Simulation summary

Formula & Symmetry & System & lab value & Functional & Remark & Result \\
\hline
lithium hydroxide & P4/nmm, #129 & nanosheet, 2-layer & - & rev-vdW-DF2 & - & cleavage energy 0.26 J/m² \\
ordered Zr$_{0.5}$Ti$_{0.5}$O$_{2}$ & Pmma, #51 & (100)-oriented surface, t$_{film}$ = 5.8 Å & - & r²SCAN & - & surface energy 0.92 J/m² \\
Hf2Se3S & P-3m1 & - & Hf2Se3S (alloy, P-3m1): band gap = 1.35 eV (300 K, optical absorption edge) & LDA & - & computed band gap 0.20 eV \\
rhenium cobalt phosphide ReCoP & Pnma, #62 & (010)-oriented surface, t$_{film}$ = 5.7 Å & - & PBE & - & surface energy 2.28 J/m² \\
tantalum tungsten silicide TaW$_{3}$Si$_{8}$ & Cmmm, #65 & (010)-oriented surface, t$_{film}$ = 3.9 Å & - & PBE & doubtful: it includes the strain energy of another functional's geometry & surface energy 2.31 J/m² \\
gallium aluminum arsenide Ga$_{2}$AlAs$_{3}$ & P3m1, #156 & (11$\bar{2}$0)-oriented surface, t$_{film}$ = 8.1 Å & - & HSE06@PBE & - & computed band gap 1.73 eV \\
ordered Pt$_{3}$Si$_{1.5}$Ge$_{0.5}$ & C2/m, #12 & - & - & r²SCAN & doubtful: it includes the strain energy of another functional's geometry & energy of mixing from Pt3Ge2 and Pt3Si2 in the Cmcm structure -5.765 meV/atom \\
Y3BiO4S2 & Amm2 & - & - & PBE & doubtful & hole mass (harmonic mean over directions) 0.951 m_e \\
ScSbSTe2 & R3m & - & - & PBE+D3(BJ) & - & lattice constant a 3.998 Å; lattice constant c 28.71 Å; density 5.692 g/cm³; mean distance to the nearest neighbour 2.810 Å; mean spacing of the layers 9.569 Å \\
ordered Sc$_{0.5}$In$_{0.5}$N & R$\bar{3}$m, #166 & O-for-N substitution (ON), substituted fraction x = 1/14 & - & SevenNet-l3i5 (machine-learned potential) & - & substitution energy -2.38 eV \\
Hf$_{4}$CN$_{3}$ & R$\bar{3}$m, #166 & neutral missing N atom (VN) (site 1 of 2), 32-site supercell & - & optB88-vdW & - & density of states within about 0.4 eV of the Fermi level 0.254 states/eV per atom \\
Nb$_{2}$CP MAX phase & - & Sc-for-Nb substitution (ScNb), substituted fraction x = 1/16 & - & rev-vdW-DF2 & - & density of states within about 0.4 eV of the Fermi level 0.311 states/eV per atom \\
shandite-type Ni$_{3}$Sn$_{2}$S$_{2}$ & R$\bar{3}$m, #166 & As-for-Sn substitution (AsSn) (8-fold site), dopant: As, 12.5% & - & PBEsol & doubtful & density of states within about 0.4 eV of the Fermi level 0.472 states/eV per atom \\
IrPtGe2 & Pmn21 & - & - & r2SCAN+rVV10 & - & volume 15.8 Å³ per atom \\
Fe$_{2}$AsCl & P4mm, #99 & nanosheet, 4-layer & - & rev-vdW-DF2 & - & density of states within about 0.2 eV of the Fermi level 0.513 states/eV per atom; spin polarisation near the Fermi level 23.94 %; largest spin moment on one atom 2.295 μB \\
zirconium tin platinum sulfide Zr$_{2}$SnPtS$_{8}$ & C2/m, #12 & - & - & PBEsol & - & electron effective mass 0.43 electron masses \\
magnesia & - & (110)-oriented film, ~7 Å thick, outermost Mg replaced by Zn & - & TPSS & - & electron affinity 4.49 eV \\
iron monoboride & Pnma, #62 & (001)-oriented surface, t$_{film}$ = 4.0 Å & - & MS2 & doubtful: it includes the strain energy of another functional's geometry & surface energy 2.64 J/m² \\
B2 MgPd & - & (110)-oriented surface, t$_{film}$ = 6.8 Å & - & PBEsol & - & work function 3.88 eV \\
CsRbClI & R3m & (11-20) surface, 10.2 Å film & - & PBE & - & ionization energy 5.15 eV \\
barium manganese germanide BaMnGe & P4/nmm, #129 & - & volume = 26.73 Å³/atom (diffraction) & SevenNet-l3i5 (machine-learned potential) & doubtful: it relaxed to a cell whose proportions differ from the given one's by over 8% & volume 29.8 Å³ per atom \\
PZT 50/50 & P4/mmm, #123 & - & PbZr0.5Ti0.5O3 (alloy): shear modulus = 30 GPa (ceramic, sample possibly porous) & MACE-MPA-0 (machine-learned potential) & - & shear modulus (Hill average) 78.98 GPa; Young's modulus (Hill average) 204.6 GPa; elastic constant C11 272.3 GPa; elastic constant C12 122.6 GPa; elastic constant C13 105.8 GPa; elastic constant C33 283.2 GPa \\
Au & Fm-3m & - & - & PBEsol & - & density of states within about 0.2 eV of the Fermi level 0.283 states/eV per atom; mean Fermi velocity 13.37 10⁵ m/s \\
CoCu & P-3m1 & (10-10) surface, 6.5 Å film & - & RPBE & doubtful: it includes the strain energy of another functional's geometry & surface energy 1.92 J/m² \\
magnesium scandium gallium oxide MgScGaO$_{4}$ & R3m, #160 & - & - & SevenNet-0 (machine-learned potential) & - & bulk modulus 149 GPa \\
ordered ZnTe$_{0.5}$S$_{0.5}$ & P$\bar{4}$m2, #115 & - & - & Stillinger-Weber (force field) & - & energy of mixing from ZnTe and ZnS in the F-43m structure 46.34 meV/atom \\
intermetallic LuIn$_{3}$ & Pm$\bar{3}$m, #221 & - & - & LDA & - & formation energy -0.43 eV per atom \\
magnesium zinc oxide Mg$_{2}$ZnO$_{3}$ & P$\bar{3}$m1, #164 & neutral missing O atom (VO) (next to 6 Mg), 24-site supercell & - & HSE06@PBE & - & computed widest gap near the Fermi level 2.022 eV; computed gap between filled and empty levels 1.714 eV \\
indium aluminum phosphide InAl$_{2}$P$_{3}$ & P3m1, #156 & - & - & PET-OMat-S+D3(BJ) (machine-learned potential) & - & volume 21.9 Å³ per atom \\
rock-salt PbSe & Fm-3m & (001) surface, 9.3 Å film & - & r²SCAN & doubtful: it includes the strain energy of another functional's geometry & surface energy 0.28 J/m² \\
InGaAl2N4 & Cm & Mg substituting for Al (site 1 of 2), 25% Mg & - & PBEsol & doubtful: the moment doesn't fit the electron count, so bands are partly filled on this k-mesh & net spin moment of the cell 0.849 μB; largest spin moment on one atom 0.119 μB \\
ordered Sn$_{0.5}$Si$_{0.5}$O$_{2}$ & Cmmm, #65 & (010)-oriented surface, t$_{film}$ = 16.3 Å & - & rigid-ion Morse (force field) & - & surface energy 1.97 J/m² \\